La2Fe17 (R-3m), +2% biaxial strain in the (0001) plane by DFT (PBEsol) → total magnetic moment per atom 1.72 μ_B/atom
Sc6IrCo5 (Cmmm), +1.5% uniaxial strain along [001] by HSE06 hybrid DFT → calculated band-gap energy 0.00 eV
Rb4SeTe3 (Pm, No. 6), +3% biaxial (001) strain at constant perpendicular cell length by GLLB-SC → hole effective mass (harmonic mean over directions) 0.922 m_e
Sr2Ta2O7 (strontium tantalum oxide) (Cmc21, No. 36) by SCAN → calculated smallest valence-to-conduction band gap at the same k-point 3.396 eV; vs experiment: Sr2Ta2O7 (Cmcm): band gap 4.6 eV
Al2SSe2 (I41md, No. 109), uniaxial strain ε = -1.2% along [110] by r2SCAN meta-GGA → hole effective mass (harmonic mean over directions) 0.556 m_e, energy difference ΔE with respect to the unstrained lattice 0.175 meV atom⁻¹, stress along the uniaxial loading direction (positive for tension) -0.156 GPa
intermetallic Nb2Mo5 (I4/mmm, No. 139), uniaxial strain ε = -1.6% along [110] by DFT (PBEsol) → density of states within about 0.2 eV of the Fermi energy 0.533 states/eV per atom, energy difference ΔE with respect to the unstrained lattice 3.301 meV atom⁻¹, stress along the uniaxial loading direction (positive for tension) -4.189 GPa
S5SeTeZn7 (R3m, No. 160) by DFT (PBEsol) → average volume per atom 17.1 Å3/atom
SrAl2O4 (P21), -1% biaxial strain in the (100) plane by MACE-MPA-0+D3(BJ) (machine-learned potential) → energy difference ΔE with respect to the unstrained lattice 1.042 meV atom⁻¹, mean in-plane stress (negative in compression) -1.215 GPa
intermetallic TaRhNi2 (P4/mmm, No. 123) by HSE06 hybrid DFT (remark: without LO-TO splitting) → highest optical phonon frequency at Γ 258 cm-1
cubic B12Sc, P = 3 GPa by BEEF-vdW → calculated band-gap energy 0.00 eV; vs experiment: B12Sc (phase not stated) at ambient pressure: band gap 0 eV (a metal, no gap)
Cd3MgO (cadmium magnesium oxide) (Pm-3m, No. 221) by MACE-MPA-0 (machine-learned potential) → average volume per atom 15.7 Å3/atom
Co2PtNi (Amm2) by EAM (force field) → lowest ω_opt(Γ) (< 0 if imaginary) 74.80 cm-1
HfTi3O8 (hafnium titanium oxide) (Cm, No. 8), under biaxial strain of +2% in the (100) plane by PBE0 → calculated smallest valence-to-conduction band gap at the same k-point 4.767 eV
CSe2 (Cmce), at 3 GPa by r²SCAN+rVV10 → cell parameter a 5.957 Å, lattice constant b 5.402 Å, unit-cell edge length c 8.619 Å, density ρ 4.070 g/cm³, mean NN distance 1.692 Å, shortest C–neighbor distance in the first coordination shell 1.692 Å
Zr3TiS (zirconium titanium sulfide) (Pm-3m, No. 221) by MACE-MPA-0 (machine-learned potential) → shear modulus (VRH average) 37.61 GPa, Young's modulus (Voigt–Reuss–Hill average) 101.0 GPa, c11 229.8 GPa, c12 45.45 GPa, c44 18.53 GPa, Voigt-Reuss-Hill Poisson ratio ν_VRH 0.343
Mn6SSe4Te (P3m1) by r2SCAN meta-GGA → total magnetic moment per atom 2.50 μ_B/atom
B3C2Gd2 (Cmmm, No. 65), uniaxial strain ε = +1.5% along [001] by PBEsol+U → calculated band-gap energy 0.00 eV
C14H22CuN4 (P-1) by r²SCAN+D3(BJ) → largest local magnetic moment (spin contribution) 0.614 μ_B
InNbO4 (P2/c) by r2SCAN meta-GGA (remark: doubtful) → m_e* 1.16 m_e
HfZr2N (hafnium zirconium nitride) (Cmc21, No. 36) by DFT (PBEsol) → ΔH_f -1.05 eV per atom
CdIn4SSb4 (R3m, No. 160) by TASK → calculated smallest valence-to-conduction band gap at the same k-point 0.424 eV
BaTiSb2 (Cmcm) by SCAN+rVV10 → average volume per atom 30.6 Å3/atom
GaBiTe (gallium bismuth telluride) (Pnma, No. 62) by HSE06 hybrid DFT → calculated smallest valence-to-conduction band gap at the same k-point 0.860 eV
intermetallic Fe2Al (P-3m1, No. 164) by HSE06 hybrid DFT → ΔH_f -0.20 eV per atom
Pb4S3 (lead sulfide) (R-3m, No. 166) by r2SCAN meta-GGA → B_0 46 GPa
NaScTe2 (sodium scandium telluride) (R-3m, No. 166) by GAM → optical transition energy (median) 3.196 eV
Ta4Au (Fmmm), +1.6% biaxial strain in the (001) plane, other dimensions held by MACE-MPA-0 (machine-learned potential) → energy difference ΔE with respect to the unstrained lattice 11.63 meV atom⁻¹, mean in-plane stress (negative in compression) 6.225 GPa
Hf2Ir2Co2GaAl (P-4m2), -2.4% biaxial strain in the (001) plane, other dimensions held by DFT (PBEsol) (remark: doubtful) → total magnetic moment per atom 0.21 μ_B/atom
CN4Ta3W2 (P3m1, No. 156) by HSE06 hybrid DFT → density of states within about 0.2 eV of the Fermi energy 0.187 states/eV per atom
As3Ga4P (P-43m, No. 215) by DFT-LDA → average volume per atom 21.7 Å3/atom
CsAuSe2 (cesium gold selenide) (P4/mbm, No. 127) by r2SCAN meta-GGA → average volume per atom 33.0 Å3/atom
HfGe3 (Cmcm) by optB88-vdW → density of states within about 0.2 eV of the Fermi energy 0.287 states/eV per atom